First-principles data

formula	symmetry	case	functional	remark	result	experimental value
hexagonal Au4In6K	P-6m2, hexagonal	-	r2SCAN	-	lattice constant a 8.148 Å; cell parameter along the c axis 4.455 Å	a = 8.058, c = 4.441 Å (293 K, diffraction)
perovskite SrTiO3:Ba (4 Ba_Sr per 8 f.u.)	-	one quasi-random cell, (001) film at +2% biaxial strain, space group Ama2, pseudocubic axes a ≤ b	PBEsol	not checked against measurements; for one orientation of the dopants	lattice constant a 4.020 Å; length of lattice vector b 4.020 Å; unit-cell edge length c 3.876 Å; V/f.u. 62.64 Å3; mean octahedron–anion–octahedron bond angle 171.2 degrees	-
rutile TiO2 codoped with 1 Y_Ti and 1 Ta_Ti per 16 f.u.	-	most stable of the configurations tested, unstressed, monoclinic Cm, axes as in ideal rutile with a ≤ b	LDA	not checked against measurements; the rutile cell can't hold a distortion that may lower it	lattice constant a 4.587 Å; length of lattice vector b 4.587 Å; unit-cell edge length c 2.963 Å; V/f.u. 31.17 Å3; max. cell-angle deviation from 90° 0.4 degrees	-
h-BN-like GaN with 16.7% Sc substitution on the cation sublattice, layers constrained to be planar	-	-2% biaxial strain relative to the wurtzite phase's (0001) plane, one Ga40Sc8N48 SQS cell	PBEsol	not checked against measurements	a 3.173 Å; cell parameter c 5.337 Å	-
Pd3P	Pnma	axes c < a < b	r2SCAN	-	lattice constant a 6.019 Å; length of lattice vector b 7.463 Å; cell parameter along the c axis 5.219 Å	a = 5.971, b = 7.445, c = 5.166 Å (diffraction, on the paper's own axes)
h-BN-like Al0.67Sc0.33N with 12.5% B substitution on the cation sublattice, layers constrained to be planar	-	fully relaxed Al26Sc16B6N48 supercell, one special quasi-random structure	r2SCAN+rVV10	not checked against measurements	a 3.359 Å; cell parameter c 4.462 Å	-
hexagonal HfNi2Sb	P63/mmc, hexagonal	-	r2SCAN	-	lattice constant a 4.179 Å; cell parameter along the c axis 8.228 Å	-
orthorhombic In2PdSr	Cmcm, orthorhombic	axes a < c < b	r2SCAN	-	lattice constant a 4.548 Å; length of lattice vector b 10.945 Å; cell parameter along the c axis 7.941 Å	a = 4.535, b = 10.798, c = 7.904 Å (powder, X-ray diffraction, on the paper's own axes)
RuAl	Pm-3m	under a constant hydrostatic pressure of 4 GPa	PBEsol	-	lattice constant a 2.960 Å	RuAl (Pm-3m) at ambient pressure: a = 2.992 Å (quoted from Fleischer et al.)
wurtzite GaN with B on 20.8% of the cation sites	-	stress-free, one quasi-random Ga38B10N48 cell	r2SCAN	not checked against measurements	a 3.046 Å; cell parameter c 5.039 Å	-
halite-type AlN with lutetium replacing 50% of the host cations	-	fully relaxed Al24Lu24N48 supercell, one special quasi-random structure	r2SCAN+rVV10	not checked against measurements	a 4.460 Å	-
polar Pca2₁ phase of Hf0.5Zr0.5O2 with 6.25 cat.% La and compensating vacancies on 1.56% of O sites	-	(001) epitaxial film, -1% biaxial strain, alloy modeled by one Hf15Zr15La2O63 SQS	r2SCAN	not checked against measurements	a 5.245 Å; unit-cell dimension along the b axis 5.027 Å; cell parameter c 5.157 Å	-
titanium aluminium carbide 312 MAX phase	-	-	r2SCAN	-	lattice constant a 3.0691 Å; cell parameter along the c axis 18.6337 Å	a = 3.07, c = 18.58 Å (polycrystal)
polar orthorhombic (Pca21) Hf0.5Zr0.5O2 with Be on 3.12% of the cation sites and compensating vacancies on 1.56% of the O sites	-	(001) film at 0% biaxial strain, one quasi-random Zr16Hf15BeO63 cell	r2SCAN+rVV10	not checked against measurements	a 5.244 Å; unit-cell dimension along the b axis 5.038 Å; cell parameter c 5.081 Å	-
Mg/Si co-substituted wurtzite AlN with cation-site fractions of 16.7% Mg and 16.7% Si	-	(0001) epitaxial film, +1% biaxial strain, alloy modeled by one Al32Mg8Si8N48 SQS	r2SCAN	not checked against measurements	a 3.151 Å; cell parameter c 4.960 Å	-
zincblende Al0.75Sc0.25N with 16.7% Gd cation substitution	-	fully relaxed Al28Sc12Gd8N48 supercell, one special quasi-random structure	LDA	not checked against measurements	a 4.601 Å	-
B-doped wurtzite AlN with B on 4.17% of cation sites	-	(0001) epitaxial film, +2% biaxial strain, alloy modeled by one Al46B2N48 SQS	r2SCAN	not checked against measurements	a 3.148 Å; cell parameter c 4.889 Å	-
wurtzite ZnO with Mg on 66.7% of the cation sites	-	(0001) film at +1% biaxial strain, one quasi-random Mg32Zn16O48 cell	PBEsol	not checked against measurements	a 3.300 Å; cell parameter c 5.055 Å	-
anatase TiO2 with 1 Si for Ti in 8 formula units	-	(101) film at -2% biaxial strain, space group Cm, the ideal anatase cell's axes	r2SCAN+rVV10	not checked against measurements	lattice constant a 3.769 Å; length of lattice vector b 3.657 Å; unit-cell edge length c 9.381 Å; V/f.u. 32.29 Å3; max. cell-angle deviation from 90° 2.5 degrees	-
HfO2:(Sc,F) in the polar Pca2₁ phase, 6.25% cation-site Sc and 3.12% anion-site F	-	fully relaxed Hf30Sc2O62F2 supercell, one special quasi-random structure	PBEsol	not checked against measurements	a 5.226 Å; unit-cell dimension along the b axis 5.017 Å; cell parameter c 5.048 Å	-
tetragonal CdTi2	I4/mmm, tetragonal	-	RPBE	-	lattice constant a 2.895 Å; cell parameter along the c axis 13.682 Å	a = 2.865, c = 13.42 Å (MoSi2 type)
polar orthorhombic (Pca21) ZrO2 with Yb on 6.25% of the cation sites and compensating vacancies on 1.56% of the O sites	-	stress-free, one quasi-random Zr30Yb2O63 cell	PBEsol	not checked against measurements	a 5.262 Å; unit-cell dimension along the b axis 5.063 Å; cell parameter c 5.095 Å	-
hexagonal GaN (layered, basal planes fixed flat) with site occupancies of 8.33% Zn (cation) and 8.33% O (anion)	-	fully relaxed Ga44Zn4N44O4 supercell, one special quasi-random structure	LDA	not checked against measurements	a 3.284 Å; cell parameter c 4.669 Å	-
polar Pca2₁ phase of ZrO2 with 3.12 cat.% Ba and compensating vacancies on 1.56% of O sites	-	(111) epitaxial film, +2% biaxial strain, alloy modeled by one Zr31BaO63 SQS	PBEsol	not checked against measurements	a 5.321 Å; unit-cell dimension along the b axis 5.094 Å; cell parameter c 5.127 Å	-
polar orthorhombic (Pca21) ZrO2 with Zn on 6.25% of the cation sites and compensating vacancies on 3.12% of the O sites	-	stress-free, one quasi-random Zr30Zn2O62 cell	LDA	not checked against measurements	a 5.184 Å; unit-cell dimension along the b axis 5.020 Å; cell parameter c 5.047 Å	-
zincblende Al0.83Sc0.17N with 4.17% In cation substitution	-	fully relaxed Al38Sc8In2N48 supercell, one special quasi-random structure	LDA	not checked against measurements	a 4.443 Å	-
layered hexagonal (held flat) ZnO with Mg on 25% of the cation sites	-	stress-free, one quasi-random Zn36Mg12O48 cell	PBEsol	not checked against measurements	a 3.437 Å; cell parameter c 4.391 Å	-
rock salt ZnO with Ca on 33.3% of the cation sites	-	stress-free, one quasi-random Zn32Ca16O48 cell	r2SCAN+rVV10	not checked against measurements	a 4.442 Å	-
ZrO2:(Al,F) in the polar Pca2₁ phase, 3.12% cation-site Al and 1.56% anion-site F	-	fully relaxed Zr31AlO63F supercell, one special quasi-random structure	r2SCAN+rVV10	not checked against measurements	a 5.275 Å; unit-cell dimension along the b axis 5.049 Å; cell parameter c 5.080 Å	-
polar orthorhombic (Pca21) HfO2 with Ti on 6.25% of the cation sites	-	(111) film at -1% biaxial strain, one quasi-random Hf30Ti2O64 cell	PBEsol	not checked against measurements	a 5.196 Å; unit-cell dimension along the b axis 4.978 Å; cell parameter c 5.009 Å	-
polar orthorhombic (Pca21) Hf0.5Zr0.5O2 with Al on 12.5% of the cation sites, Si on 6.25% of the cation sites and compensating vacancies on 3.12% of the O sites	-	stress-free, one quasi-random Hf13Zr13Al4Si2O62 cell	r2SCAN	not checked against measurements; the polar phase is strongly distorted	a 5.261 Å; unit-cell dimension along the b axis 4.985 Å; cell parameter c 5.031 Å	-
perovskite SrTiO3	-	(111) film clamped to the lattice of SrRuO3, space group Cc, pseudocubic axes a ≤ b ≤ c	r2SCAN+rVV10	not checked against measurements	lattice constant a 3.903 Å; length of lattice vector b 3.903 Å; unit-cell edge length c 3.903 Å; V/f.u. 59.44 Å3; mean octahedron–anion–octahedron bond angle 172.7 degrees; max. cell-angle deviation from 90° 0.2 degrees	-